Calculated properties

compound, space group, case, functional, remark, result, observed
reaction AlCpCl* → AlCl* + (Cp)* on Al-terminated γ-TiAl(110), -, -, optB88-vdW//rev-vdW-DF2, the same calculation in rev-vdW-DF2 missed its lab check; the saddle has no imaginary mode on a rigid slab, activation energy (E_a) relative to the adsorbed reactant state 0.41 eV, -
α-quartz SiO2, P3221, "Al on Si's site, charge +1, spin 1, about C2 symmetry, nucleus: Si with 4 O at 1.60 to 1.61 Å, 3.73 Å from the atom with the most spin, mean of 2 alike", r2SCAN on HSE06 geometries, "HSE06, which gave the structure, may spread the hole too far; the isotropic part lacks core polarization", ²⁹Si Fermi contact term 3.35 MHz; anisotropic HF interaction constant b for ²⁹Si (defined by A∥ = a + 2b) -0.28 MHz, -
hydroxylated (-111) surface of monoclinic HfO2 with 2.3 terminal OH/nm² and 2.3 bridging OH/nm², -, "band of the antisymmetric C-H stretch of CH3 bonded to C (2 modes per cell) at the reacting site after the step O-H* + ZnEt2 → O-ZnEt* + C2H6, supercell cross-section 1.3 nm²", PBEsol, such values missed their lab check in r2SCAN+rVV10; the product may have lower forms, ω_harm (intensity-weighted mean) 2976 cm⁻¹, -
gas-phase reaction [SnCl2]2 → 2 SnCl2, -, -, ωB97M-V//PBE0-D3(BJ), -, "enthalpy of dissociation at 298 K 108.9 kJ mol⁻¹; ΔG (298 K, 1 bar) 59 kJ mol⁻¹; ΔG (500 K, 1 bar) 23 kJ mol⁻¹; ΔG (700 K, 1 bar) -13 kJ mol⁻¹", -
gas-phase reaction [Be(NEt2)2]2 → 2 Be(NEt2)2, -, -, r2SCAN-D4//PBE0-D3(BJ), not checked against measurements, enthalpy of dissociation at 298 K 199.8 kJ mol⁻¹, -
"amorphous multicomponent oxide with In, Ga and Zn cations in a mole ratio of 1:2:1", -, "H atom (neighbours Zn at 1.94 Å (which has 4 O); nearest O at 2.18 and 2.59 Å) with the most spin in its sphere at interstitial H (charge 0; as H on metal; nearest metals Zn at 1.9 Å, Ga at 2.7 Å, Ga at 3.0 Å, Ga at 3.2 Å and Zn at 3.4 Å)", HSE06 on r2SCAN geometries, a learned potential made the glass; the structure isn't a minimum in HSE06; this form is never the stable one in HSE06, ¹H isotropic hyperfine parameter a 1192 MHz; A_min(¹H) (hyperfine principal value of smallest magnitude) 1190 MHz; principal value of A(¹H) with the second-largest magnitude 1193 MHz; principal ¹H hyperfine coupling constant of greatest magnitude 1194 MHz, -
"SiOCN (amorphous, 11 at% H, model formula Si40O40N18C10H14)", -, "one NO molecule, limiting constriction of one cell, 7 Si/2 N/5 O ring, centered 1.8 Å from the closest atom of the pristine network, guest–host d_min = 2.40 Å for N···O", r2SCAN+rVV10, the glass is a bond-switching model; the search can miss sites where the gas takes an electron or reacts, site-to-site jump distance across the barrier 6.5 Å; Δr_max of the glass atoms (initial to final state of the jump) 0.1 Å; single-jump E_a from the less stable side (coarser settings) 1.90 eV; single-hop migration barrier from the deeper site (coarser settings) 1.94 eV, -
bare Cu(111) surface, -, "H2 adsorbed on a full inhibitor layer of ethanethiol (bound by EtSH → C2H5S* + ½ H2; 6.1 per nm²), in-plane cell area 1.48 nm², pressure of the gas 10 Pa", transition-state theory on rev-vdW-DF2//r2SCAN+rVV10, r2SCAN+rVV10 missed its lab check on layers' densities and losses, "log₁₀ of the equilibrium fractional surface coverage of the undissociated molecule at 250 °C, reactions excluded -6.3", -
the aqueous cleavage of the Si-O bond of Si(OSiH3)2(OCH3)-OSiH3 (a cluster model of SiO2) by F⁻, -, "3 further explicit waters, etchant at 1 mol/L, associative path", PBE0-D3(BJ)/SMD//B3LYP-D4, this method missed its lab check, ΔG‡ at 25 °C (maximum rise in G from the reactants or any prior minimum) 88.2 kJ mol⁻¹; log10 of the Eyring rate constant per bond (s⁻¹) at 25 °C and 1 M etchant -2.7, -
"InGaZnO4 (amorphous, low density, 5.53 g/cm³)", -, "Zn atom (neighbours O at 1.89, 1.93 and 2.14 Å; H at 1.67 Å; nearest metal Zn at 2.80 Å; 1.67 Å from the defect) at an O vacancy holding one H (charge -1; as H on metal; the missing O was bonded to 1 In and 2 Zn; nearest metals Zn at 1.2 Å, In at 1.9 Å, Zn at 2.1 Å, Ga at 3.1 Å and Zn at 3.7 Å)", LAK ΔSCF on r2SCAN geometries, "not checked against measurements; a learned potential made the glass; metals trap two of the electrons, and in HSE06 such forms are almost never as stable as charge +1; includes a lasting rearrangement of the glass; without the cell's charged background, about 0.2 eV higher per unit of positive charge", Zn 2p BE shift vs. mean Zn BE of the defect-free film 0.12 eV, -
the first transition state in the aqueous cleavage of the Si-O bond of Si(OH)2-O in the ring Si(OH)2O(SiH2O)2 (a cluster model of strained SiO2) by HF, -, "3 further explicit waters, etchant at 1 mol/L, associative path; at this point: Si-F forms and 2 H transfers", B3LYP-D4/C-PCM, -, "r(Si–O_leaving) 1.682 Å; magnitude of the imaginary wavenumber 170 cm⁻¹; r(Si–F, forming) 2.134 Å; bond angle between the attacking and departing groups 177 deg", -
ZnO (P63mc) with Nb on 2.08% of the Zn sites (8.8×10²⁰ cm⁻³), -, "periodic array of neutral dopants, at the undoped r2SCAN lattice, site symmetry m, no spin-orbit coupling", TASK on r2SCAN geometries, "not checked against measurements; another form is close in energy, and other methods may prefer it; dopant states pin the Fermi level, so the carrier count is an estimate", mean energy of the lowest majority-spin Nb d level in the conduction band (above the valence band edge) 2.70 eV; bottom of the lowest majority-spin Nb d level in the conduction band (above the valence band edge) 2.69 eV; top of the lowest majority-spin Nb d level in the conduction band (above the valence band edge) 2.71 eV; lowest majority-spin Nb d-level occupancy in the CB 100 %; share on Nb of the lowest majority-spin Nb d level in the conduction band 76 %, -
CNH* → NH* + C* on C/Rh(111) (C precoverage = 4.0 nm⁻²), -, cell cross-section 1.01 nm^2, optB88-vdW//rev-vdW-DF2, "not checked against measurements; the layer rearranges into a higher form than its reference, and a lower one may exist", reaction energy with each species adsorbed separately 0.41 eV, -
Langmuir–Hinshelwood step TaF* + H* → Ta* + HF* on Si-terminated TaSi2(10-12), -, -, rev-vdW-DF2, "this method missed its lab check; only an estimate, as no saddle converged; the top lies below the separated reactants or products", activation barrier with respect to the separately adsorbed reactants 2.58 eV, -
aqueous V-O scission with the HF/H3O⁺ pair as the etchant (VO(OH)2-OVO(OH)2 cluster for V2O5), -, "3 extra explicit H2O, [preassociated etchant] = 1 M, via initial coordination of the entering group to the metal", LC-ωPBE-D3(BJ)/SMD//B3LYP-D4, "this method missed its lab check; the metal has fewer neighbors than in many solids, so may react far more easily than its film; the metal may hold too few waters; ωB97M-V's barriers on metals are below measured ones; forms with a further bridge, which can be much lower, were left out", ΔG‡ at 25 °C (maximum rise in G from the reactants or any prior minimum) 46.0 kJ mol⁻¹; log10 of the Eyring rate constant per bond (s⁻¹) at 25 °C and 1 M preassociated etchant 4.7, -
"monolayer MoS2, with one top S in 16 missing", -, "etch step SOCl2(g) → Cl (on 3 Mo) + SOCl (near the surface, with no covalent bond to it) (SOCl2 breaking its S-Cl bond), supercell cross-section 1.40 nm²", rev-vdW-DF2//r2SCAN+rVV10, not checked against measurements; the path was followed in a higher electronic state, energy of reaction (infinitely separated reactants to product) -1.08 eV, -
otherwise H-passivated Si(111) surface, -, "reaction CH3* + H* → CH4(g) (recombinative desorption) at two neighbouring top atoms (Si-CH3 and Si-H), slab area 1.15 nm² per cell", r2SCAN+rVV10, "a state with two lone dangling bonds may have a lower, spin-polarized form", zero-point correction to the reaction energy (to the separated products) 0.00 eV, -
amorphous In-Ga mixed oxide with a molar In-to-Ga ratio of 1:1, -, "In atom (bonded to 6 O; 3.23 Å from the defect) at interstitial H (charge -1; as a hydroxyl; nearest metals Ga at 2.4 Å, Ga at 2.5 Å, Ga at 2.5 Å, Ga at 2.8 Å and In at 2.9 Å)", r²SCAN, "such values missed their lab check, which had only other elements; a learned potential made the glass; it may ionize in a larger cell; metals trap two of the electrons, and in HSE06 such forms are almost never as stable as charge +1; includes a lasting rearrangement of the glass", ¹¹⁵In nuclear quadrupole coupling constant (C_Q) 262 MHz; EFG asymmetry parameter η 0.58, -
"otherwise H-covered Si0.5Ge0.5(001)-2×1, strained to the lattice of Si (−2.0%)", -, "reaction Ge2H6(g) → GeH3* + GeH3* (dissociative adsorption) at the two atoms of one dimer (bare Ge and bare Ge), 2.36 nm² cell", r2SCAN+rVV10, this method missed its lab check on barriers; one random arrangement of the alloy, "E_a from the adsorbed state 0.94 eV; E_TS relative to separated reactants 0.44 eV; energetic span δE, max(E_j − E_i) with state j after state i 0.94 eV", -
gaseous NbCl2, -, name: niobium dichloride, r2SCAN-D4//ωB97X-D3(BJ), not checked against measurements; a ground state's spin is unsure, electron affinity (adiabatic) 0.93 eV; vertical detachment energy of the anion 0.97 eV, -
amorphous Ga-Zn mixed oxide with a molar Ga-to-Zn ratio of 2:1, -, "Ga atom (bonded to 5 O at 1.85 to 2.08 Å), defect-free, melt-quenched sample 1", r²SCAN, such values missed their lab check; a learned potential made the glass, ⁷¹Ga NMR quadrupolar coupling parameter C_Q 15.3 MHz; EFG asymmetry parameter η 0.67, -
gas-phase dissociative ionization e⁻ + HNMe2 → NHMe + CH3⁺ + 2 e⁻, -, parent molecule: dimethylamine, r2SCAN-D4//ωB97X-D3(BJ), -, 0 K thermochemical limit for the reaction 13.20 eV, -
NiAs2, Pbca, axes a < b < c, r²SCAN, -, a 5.760 Å; unit cell dimension b 5.838 Å; c 11.443 Å, "a = 5.753, b = 5.799, c = 11.407 Å (diffraction, on the paper's own axes)"
"XeF2 adsorbed on hydroxylated m-ZrO2(-111), 4.5 bridging OH nm⁻²", -, "undissociated, 0.75 molecules/nm²", r2SCAN+rVV10, "at best metastable, as a reacted form is lower in r2SCAN+rVV10", net QTAIM charge of the adsorbate -0.01 e; vacuum level shift ΔE_vac due to adsorption -0.13 eV, -
amorphous In-Zn oxide (In:Zn = 1:2), -, "O atom (bonded to 3 In at 2.06 to 2.09 Å), defect-free, quenched sample 2", r²SCAN, such values missed their lab check; a learned potential made the glass, ¹⁷O C_Q 5.23 MHz; EFG asymmetry parameter η 0.20, -
Ti(NMe2)4 adsorbed on β-Si3N4(0001) with 6.0 OH and 6.0 NH per nm², -, "coverage 0.67 per nm², reacted: TiC8H25N4 (with H from the surface, on O)", rev-vdW-DF2//r2SCAN+rVV10, "not checked against measurements; the surface is metastable, as it has a lower form; other products may be lower", E_ads for reactive adsorption from the gas phase (negative if exothermic) -1.37 eV, -
oxygen-vacancy–sulfur complex near the interface of an amorphous HfO2 film on amorphous InGaZn4O7, -, "0.6 Å deep in a-InGaZn4O7, measured from interface 1", HISS, one site in one model; a metastable level in HSE06; includes a wider rearrangement of the stack; the same calculation in HSE06 missed its lab check, thermodynamic charge-state transition energy (+3/+2) measured from the valence band top of amorphous InGaZn4O7 1.47 eV, -
the gas-phase ligand exchange Rh(acac)3 + BH3 → RhH(acac)2 + BH2OC(CH3)(CHC(CH3)(O)), -, acac: acetylacetonate, PBE0-D3(BJ)//ωB97X-D3(BJ), not checked against measurements, enthalpy of the singlet transition state for step 1 of 2 relative to the separated reactants at 298 K -1.4 kJ mol⁻¹, -
"bare, unpassivated (110) NiAl", -, "C atom (bonded to O and W; one of 4 alike) of intact adsorbed W(CO)6, adsorbed at a surface density of 1.08 × 10¹⁴ per cm²", r2SCAN ΔSCF on r2SCAN+rVV10 geometries, "its lab check passed, but had no case like this; at best metastable, as a reacted form is lower", Fermi-referenced C 1s XPS binding energy calibrated to a single measured peak 286.20 eV, -
the reaction HF* → F* + H* on Ru(0001) precovered with 9.8 O per nm², -, 1.02 nm² cell, rev-vdW-DF2, this method missed its lab check on clean surfaces' barriers, activation energy (E_a) relative to the adsorbed reactant state 0.95 eV; reverse activation barrier from the separately adsorbed products 0.74 eV; transition-state energy relative to the gas-phase reactant 0.49 eV, -
gaseous OsCl3, -, name: osmium trichloride, ωB97M-V//ωB97X-D3(BJ), -, GS spin multiplicity 4, -
Au2Bi, Fd-3m, r2SCAN structure, PBEsol, -, mean Fermi velocity v_F 8.58 ×10⁵ m/s, -